* NbNi4 (R-3m): PBEsol+SOC net magnetic moment μ 0.36 μB/atom
* CoFe2Ni3Pt2 (Pmmm), at p = 16 GPa: AM05 net magnetic moment μ 1.26 μB/atom
* PuSb (P4/mmm): DFT-r2SCAN (remark: doubtful: it relaxed to a cell whose proportions differ from the given one's by over 8%) net magnetic moment μ 2.82 μB/atom [experiment: PuSb (Fm-3m): net moment 0.335 μB/atom (by magnetisation measurements)]
* AlF6NiTl (P312): DFT-r2SCAN net magnetic moment μ 0.22 μB/atom
* Al3Fe2Mn (Cmmm), at p = 4 GPa: DFT (LDA) net magnetic moment μ 0.48 μB/atom
* Al4Co3Ni (Im-3m): MS-B86bl net magnetic moment μ 0.20 μB/atom
* CoSn (Pm-3m): DFT-PBEsol net magnetic moment μ 0.31 μB/atom
* Al4Co3Cu (Pmmm), lattice parameters set to Rh3CuAl4 values: DFT-r2SCAN net magnetic moment μ 0.32 μB/atom
* Ba2Co3P3 (Immm), lattice parameters set to Ba2Pd3P3 values: DFT-PBEsol net magnetic moment μ 0.13 μB/atom
* RuNi6Cu (P4/mmm): DFT-HSE06 net magnetic moment μ 0.84 μB/atom
* Co2NiTi (P4/mmm), at p = 7.5 GPa: rMS-RPBEl net magnetic moment μ 0.45 μB/atom
* CoCuPdPt (P4mm), ↑↑↓ spin order: DFT-r2SCAN net magnetic moment μ 0.24 μB/atom
* BaVS3 (Pm-3m): mBEEF (remark: doubtful) net magnetic moment μ 0.20 μB/atom
* LaIrNbO6 (P-31c): MS-B86bl net magnetic moment μ 0.11 μB/atom
* CFe2 (I4/mcm), at p = 12 GPa: PBEsol+SOC net magnetic moment μ 0.96 μB/atom [experiment: CFe2 (ε) at ambient pressure: saturation moment per atom 1.15 μB]
* KSe6U2 (Immm): DFT-HSE06 (remark: doubtful: the k-mesh, or the interpolation on it, may be too coarse) net magnetic moment μ 0.38 μB/atom
* BaFe2Se4 (I4/m), +1.5% biaxial strain in the (001) plane: r2SCAN+rVV10 (remark: not the ground state) net magnetic moment μ 0.86 μB/atom
* AuFe (R-3m), collinear AFM, moments changing sign from one (10-11) plane to the next: DFT-r2SCAN net magnetic moment μ 0.00 μB/atom
* Co3Ir3W2 (P-6m2), biaxial ε_∥ = +1.5%, (11-20) plane: DFT-PBEsol net magnetic moment μ 0.19 μB/atom
* MnCu2B4 (Immm): DFT-PBEsol net magnetic moment μ 0.28 μB/atom
* S2Se4VZr2 (P3m1): rev-vdW-DF2 net magnetic moment μ 0.12 μB/atom
* Al7Co5 (Amm2), +1.5% [100]/[010] shear strain: DFT-r2SCAN net magnetic moment μ 0.25 μB/atom
* Co4PdPt3 (Cm), +1.5% [100]/[010] shear strain: DFT-r2SCAN net magnetic moment μ 1.22 μB/atom
* F6MgMnRb2 (Fm-3m), collinear AFM, moments changing sign from one (111) plane to the next: TPSSh net magnetic moment μ 0.00 μB/atom
* NiPt (Amm2), +0.5% uniaxial strain parallel to [001]: WC net magnetic moment μ 0.54 μB/atom [experiment: unstrained Ni0.5Pt0.5 (alloy, Fm-3m): saturation moment per atom 0.22 μB (average moment per atom)]
* CoIr2In3 (P-3m1): PBEsol+SOC net magnetic moment μ 0.13 μB/atom
* AsFePd (P4/nmm), lattice parameters set to FePdP values: DFT-r2SCAN net magnetic moment μ 0.40 μB/atom
* CrN4NbV2 (I-4m2): DFT-r2SCAN net magnetic moment μ 0.73 μB/atom
* MnPt12Ti3 (Im-3m), lattice parameters set to MnCr3Pt12 values: DFT-r2SCAN net magnetic moment μ 0.33 μB/atom
* Fe2RhZr3 (P4/mmm): DFT-PBEsol net magnetic moment μ 0.15 μB/atom
* CrPt (P4/mmm): SCAN net magnetic moment μ 0.00 μB/atom
* Co2Pd2Pt (I4mm): DFT (LDA) net magnetic moment μ 0.83 μB/atom